Computed values

Pd₄Ti₃ [#139] by MEAM (force field) → volume 15.4 Å³ per atom
Ag₈Mg₄CaSr [#123] by r2SCAN → volume 20.8 Å³ per atom
MoWSnSe₆ [#8] by r²SCAN+D3(BJ) → volume 22.5 Å³ per atom
Al₂SrH₂ [#164] by PET-MAD-S 1.6 (machine-learned potential) → volume 16.7 Å³ per atom; vs observed: volume 16.75 Å³/atom (diffraction)
NiMoSrP₂ [#119] by PBEsol → volume 17.9 Å³ per atom
AlZnRhIr [#216] by r2SCAN → volume 13.3 Å³ per atom
BaIn2Te4 [P4/nbm] by r2SCAN → volume 38.7 Å³ per atom
Sn₂GeTeSe₃ [#8] by r2SCAN → volume 27.3 Å³ per atom